DFT results

zinc metavanadate (ZnV2O6) (space group Amm2), at 8 GPa by DFT (r2SCAN) → lowest Γ-point phonon frequency excluding acoustic modes (imaginary reported as negative) -93.87 cm⁻¹, one-third of the trace of the high-frequency dielectric tensor 4.023, directionally averaged long-wavelength refractive index 2.006
NaH2N (space group P-421m), -1.5% biaxial strain in the (001) plane by DFT (LDA) → lowest Γ-point phonon frequency excluding acoustic modes (imaginary reported as negative) 160.7 cm⁻¹
dinickel boride (Ni2B) (space group P-62m) by DFT (PBEsol) → lowest Γ-point phonon frequency excluding acoustic modes (imaginary reported as negative) 35.80 cm⁻¹
MgLiCsTe2 (space group C2/m) by hybrid DFT (HSE06) → lowest Γ-point phonon frequency excluding acoustic modes (imaginary reported as negative) 33.92 cm⁻¹
Ti2SrC2 (space group I4/mmm), on the lattice of SrMn2C2 by DFT (PBEsol) (remark: doubtful: it relaxed to a cell whose proportions differ from the given one's by over 8%) → lowest Γ-point phonon frequency excluding acoustic modes (imaginary reported as negative) 118.2 cm⁻¹
CdO (space group Fm-3m), -0.8% uniaxial strain along [001] by DFT (r2SCAN) → lowest Γ-point phonon frequency excluding acoustic modes (imaginary reported as negative) 255.4 cm⁻¹
ZrCo2P2 (space group P-3m1), +1% uniaxial strain along [11-20] by DFT (PBEsol) → lowest Γ-point phonon frequency excluding acoustic modes (imaginary reported as negative) 170.6 cm⁻¹
Lu4N3 (space group I4/mmm) by DFT (PBEsol) → lowest Γ-point phonon frequency excluding acoustic modes (imaginary reported as negative) 122.5 cm⁻¹, 300 K lattice-scattering resistivity in the basal plane 24.35 micro-ohm cm, c-axis electron-phonon resistivity at 300 K 27.98 micro-ohm cm, dimensionless electron–phonon coupling λ_el-ph 0.273, electron mean free path (EMFP) at 300 K 8.773 nm
Fe4Y2Si3Ge (space group Amm2) by PET-OMat-S (machine-learned potential) → lowest Γ-point phonon frequency excluding acoustic modes (imaginary reported as negative) 105.7 cm⁻¹
BeMgCsI5 (space group P1) by PET-MAD-S 1.6 (machine-learned potential) → lowest Γ-point phonon frequency excluding acoustic modes (imaginary reported as negative) 28.09 cm⁻¹
Al3Pt2Pd (space group P4/mmm) by hybrid DFT (HSE06) → lowest Γ-point phonon frequency excluding acoustic modes (imaginary reported as negative) 59.75 cm⁻¹
aluminium oxide (Al2O3) (space group Pnma) by DFT (r2SCAN) → lowest Γ-point phonon frequency excluding acoustic modes (imaginary reported as negative) -25.42 cm⁻¹, directionally averaged long-wavelength refractive index 1.669 [lab value: Al2O3 (phase not stated): refractive index = 1.77 (approximate)]
CGe3Si6 (space group Imm2) by DFT (PBEsol) → lowest Γ-point phonon frequency excluding acoustic modes (imaginary reported as negative) 76.70 cm⁻¹
MnAlSn (space group Pnma) by hybrid DFT (HSE06) → lowest Γ-point phonon frequency excluding acoustic modes (imaginary reported as negative) 99.59 cm⁻¹
Ga6P2As3Sb (space group P-4m2), on the lattice of In6P2As3Sb by GFN1-xTB (tight binding) → lowest Γ-point phonon frequency excluding acoustic modes (imaginary reported as negative) 38.20 cm⁻¹
GaIn4As3Sb2 (space group R3m) by optB88-vdW → lowest Γ-point phonon frequency excluding acoustic modes (imaginary reported as negative) 16.95 cm⁻¹
CuGa2AsTe2 (space group I-4m2) by DFT (LDA) → lowest Γ-point phonon frequency excluding acoustic modes (imaginary reported as negative) 52.49 cm⁻¹
cristobalite-type germanium oxide (space group P41212), +2.25% uniaxial strain along [100], other dimensions held by DFT (r2SCAN) → lowest Γ-point phonon frequency excluding acoustic modes (imaginary reported as negative) 69.40 cm⁻¹, one-third of the trace of the high-frequency dielectric tensor 2.740, directionally averaged long-wavelength refractive index 1.655 [lab value: unstrained GeO2 (P42/mnm): electronic permittivity = 4.4 (along c); unstrained GeO2 (quartz, P3121): refractive index = 1.735]
NBT (NaBiTi2O6) (space group P4mm) by LDA+U (remark: doubtful: it relaxed to a cell whose proportions differ from the given one's by over 8%) → lowest Γ-point phonon frequency excluding acoustic modes (imaginary reported as negative) 52.59 cm⁻¹, one-third of the trace of the high-frequency dielectric tensor 5.802, directionally averaged long-wavelength refractive index 2.409, birefringence (n_e − n_o) -0.031 [lab value: NaBiTi2O6 (alloy, R3c): refractive index = 2.321 (film, transmission fringes)]
two-layer pseudowollastonite (calcium metasilicate) by DFT (r2SCAN) → lowest Γ-point phonon frequency excluding acoustic modes (imaginary reported as negative) 77.07 cm⁻¹, one-third of the trace of the high-frequency dielectric tensor 2.717, directionally averaged long-wavelength refractive index 1.648 [lab value: refractive index = 1.611 (pseudowollastonite, at 589 nm)]
CaYAuAg (space group F-43m) by hybrid DFT (HSE06) → lowest Γ-point phonon frequency excluding acoustic modes (imaginary reported as negative) 54.59 cm⁻¹
HgZnPt2Hf2 (space group C2/m) by DFT (PBEsol) → lowest Γ-point phonon frequency excluding acoustic modes (imaginary reported as negative) 55.44 cm⁻¹
InGaAsSb (space group P3m1), +0.75% biaxial strain in the (11-20) plane by DFT (PBEsol) → lowest Γ-point phonon frequency excluding acoustic modes (imaginary reported as negative) 25.93 cm⁻¹
ordered BaZn0.5Cd0.5 (space group Fm-3m) by hybrid DFT (HSE06) → lowest Γ-point phonon frequency excluding acoustic modes (imaginary reported as negative) 51.94 cm⁻¹
Zn3Hg2MgSe6 (space group P3m1) by DFT (PBEsol) → lowest Γ-point phonon frequency excluding acoustic modes (imaginary reported as negative) 18.19 cm⁻¹
NbNi3Al4 (space group Pm) by MACE-MPA-0 (machine-learned potential) → lowest Γ-point phonon frequency excluding acoustic modes (imaginary reported as negative) 86.16 cm⁻¹
AuZrGe2 (space group P4/mmm) by DFT (LDA) → lowest Γ-point phonon frequency excluding acoustic modes (imaginary reported as negative) 80.56 cm⁻¹
Ba2BiSbO6 (space group R-3), on the lattice of Sr2BiSbO6 by DFT (PBEsol) → lowest Γ-point phonon frequency excluding acoustic modes (imaginary reported as negative) 51.85 cm⁻¹
Al2CuIrAg2 (space group F222) by DFT (PBEsol) → lowest Γ-point phonon frequency excluding acoustic modes (imaginary reported as negative) 39.31 cm⁻¹
Pd2LaSi (space group R-3m) by optB88-vdW → lowest Γ-point phonon frequency excluding acoustic modes (imaginary reported as negative) 89.76 cm⁻¹
SnAg2SrSi (space group I4mm) by PET-OMAD-S (machine-learned potential) → lowest Γ-point phonon frequency excluding acoustic modes (imaginary reported as negative) 46.63 cm⁻¹
In2ZnLa3 (space group P4/mmm), +2.25% biaxial strain in the (001) plane, other dimensions held by hybrid DFT (HSE06) → lowest Γ-point phonon frequency excluding acoustic modes (imaginary reported as negative) 56.08 cm⁻¹